| Formula | Space group | System | experiment | Functional | Remark | Result |
|---|---|---|---|---|---|---|
| ordered ZrSe1.5Te0.5 | P-6m2, No. 187 | constrained to the Nb2Se3Te lattice | - | DFT (LDA) | - | density of states N(E) averaged over approximately EF ± 0.4 eV 0.585 states/eV per atom |
| Pb4SSeTe2 | R3m, No. 160 | - | - | MACE-MPA-0 (machine-learned potential) | - | formation energy per atom -0.34 eV atom⁻¹ |
| Mo2RhCo | Pmmm | +1.2% uniaxial strain along [001] | - | PET-MAD-S 1.6 (machine-learned potential) | without LO-TO splitting | highest Γ-point phonon frequency 238 1/cm |
| Cu3Co | R-3m, No. 166 | - | - | DFT (r2SCAN) | - | total magnetic moment per atom 0.46 μB per atom |
| SnFCl | P4/nmm, No. 129 | - | - | DFT (r2SCAN) | without LO-TO splitting | highest Γ-point phonon frequency 288 1/cm |
| tetragonal BiOCl | - | - | volume 18.49 Å³/atom (293 K, diffraction) | r2SCAN+D3(BJ) | - | atomic volume 18.6 A^3/atom |
| lithium niobate-type ZnGeO3 | - | - | - | DFT (r2SCAN) | - | calculated density 6.516 g/cc; ⟨dNN⟩ 1.892 angstrom; unit-cell edge length a 5.016 angstrom; cell length c 13.05 angstrom; average distance between Ge and its 6 nearest neighbours 1.911 angstrom |
| Ga2AlNAs2 | P3m1 | - | - | PET-OMAD-S (machine-learned potential) | without LO-TO splitting | highest Γ-point phonon frequency 556 1/cm |